DFT results

[WC] CaMg4Y [P-6m2], +1.6% biaxial strain in the (0001) plane: volume = 26.8 Å³ per atom
[PBEsol] monoclinic LiFeS2 [C2/m], +1.5% biaxial strain in the (001) plane: volume = 14.0 Å³ per atom
[PET-MAD-S 1.6 (machine-learned potential)] LaTiAl4 [P6/mmm]: volume = 20.4 Å³ per atom
[PET-MAD-S 1.6 (machine-learned potential)] hexagonal Sc2Zr2Al3 [P6/mmm]: volume = 20.1 Å³ per atom
[PBE+D3(BJ)] NbMoS4 [P-6m2]: volume = 17.9 Å³ per atom
[PET-OMat-S (machine-learned potential)] tetragonal ordered Sc0.75In0.25N [I4/mmm]: volume = 11.9 Å³ per atom
[GFN1-xTB (tight binding)] 2H-WSSe, -1% biaxial strain in the (0001) plane (remark: doubtful: it relaxed to a cell whose proportions differ from the given one's by over 8%): volume = 17.5 Å³ per atom
[MACE-MPA-0 (machine-learned potential)] monoclinic SnSi2O6 [C2], +2% uniaxial strain along [001]: volume = 15.0 Å³ per atom
[PBE] SnSb [P-6m2]: volume = 27.7 Å³ per atom [observed: SnSb (Fm-3m): volume = 28.79 Å³/atom (diffraction)]
[PW91] cubic IrSn2 [Fm-3m], at 1 GPa: volume = 22.3 Å³ per atom [observed: IrSn2 (Fm-3m) at ambient pressure: volume = 21.22 Å³/atom (diffraction)]
[vdW-DF] rhombohedral NaCu3O2 [R-3m], at 5 GPa: volume = 14.7 Å³ per atom
[PET-OMat-S (machine-learned potential)] tetragonal Sc2AsPO8 [I-4m2], +1.5% biaxial strain in the (001) plane: volume = 11.7 Å³ per atom
[PET-MAD-S 1.6 (machine-learned potential)] rhombohedral TiNbCSi [R3m]: volume = 13.5 Å³ per atom
[PET-OMAD-S (machine-learned potential)] cubic ordered Ta0.25Nb0.75 [Fm-3m]: volume = 17.6 Å³ per atom
[CHGNet 0.3.0+D3(BJ) (machine-learned potential)] tetragonal Ca2ScPO6 [I4/m]: volume = 10.6 Å³ per atom
[r2SCAN+rVV10] monoclinic TaPtSe4 [P2/m], at 1 GPa: volume = 22.3 Å³ per atom
[PET-OMAD-S (machine-learned potential)] tetragonal BaSrTi2O6 [P4mm], -1.2% uniaxial strain along [100]: volume = 12.2 Å³ per atom
[PET-OMat-S (machine-learned potential)] cubic SrCuSb [F-43m]: volume = 26.2 Å³ per atom
[PBE+rVV10L] cubic BaSnO3, -1.5% uniaxial strain along [110]: volume = 14.4 Å³ per atom [observed: unstrained BaSnO3 (Pm-3m): volume = 13.87 Å³/atom (diffraction)]
[r²SCAN] orthorhombic TaNbO5 [Pmc2_1], +3% biaxial strain in the (010) plane: volume = 18.2 Å³ per atom
[rev-vdW-DF2] orthorhombic BAs [Fmm2]: volume = 19.1 Å³ per atom [observed: BAs (F-43m): volume = 13.63 Å³/atom (diffraction)]
[PBE] rhombohedral SnTiC2 [R-3m]: volume = 12.1 Å³ per atom
[PBE] orthorhombic ordered Ge0.5Si0.5O2 [P2_12_12], at 2 GPa: volume = 8.7 Å³ per atom
[SevenNet-l3i5 (machine-learned potential)] tetragonal Co15Al4 [P4/mmm], -1% biaxial strain in the (001) plane: volume = 11.6 Å³ per atom
[PET-OMat-S+D3(BJ) (machine-learned potential)] orthorhombic Sc2GaN3 [Immm], at 10 GPa: volume = 10.3 Å³ per atom
[r²SCAN] tetragonal Ba3HfTiO7 [I4mm]: volume = 15.0 Å³ per atom
[CHGNet 0.3.0 (machine-learned potential)] cubic CsCaH3 [Pm-3m], +2% biaxial strain in the (111) plane: volume = 20.1 Å³ per atom
[SevenNet-l3i5+D3(BJ) (machine-learned potential)] rhombohedral HfSiC2 [R3m], +3% biaxial strain in the (0001) plane: volume = 13.6 Å³ per atom
[PET-OMAD-S (machine-learned potential)] hexagonal ordered Si0.5Sn0.5 [P6_3/mmc]: volume = 26.8 Å³ per atom
[PBE] trigonal MgCuZn4O6 [P3m1], at 4 GPa: volume = 11.9 Å³ per atom
[WC] SnSi4C3Ge2 [R3m], at 8 GPa: volume = 14.6 Å³ per atom
[PBE] orthorhombic ZrTaSi2 [Pmc2_1]: volume = 16.5 Å³ per atom